DFT results

Formula  Symmetry  System  Method  Remark  Result  experiment
CSi3  #166  -  PET-OMat-S (machine-learned potential)  without LO-TO splitting  highest-frequency Γ mode without LO–TO splitting 779 cm^-1  -
D022 Ni3V  #139  (001) in-plane biaxial strain of -1.5%  PET-OMAD-S (machine-learned potential)  -  V/N 10.6 Å^3/atom  unstrained Ni3V (I4/mmm): volume 11.31 Å³/atom (diffraction)
Ag2FrRbTe2  #164  -  DFT (r2SCAN)  -  V/N 36.8 Å^3/atom  -
CuMnZn6  #123  (001) in-plane biaxial strain of +1%  mTASK  -  magnetic moment per atom 0.48 μB/atom  -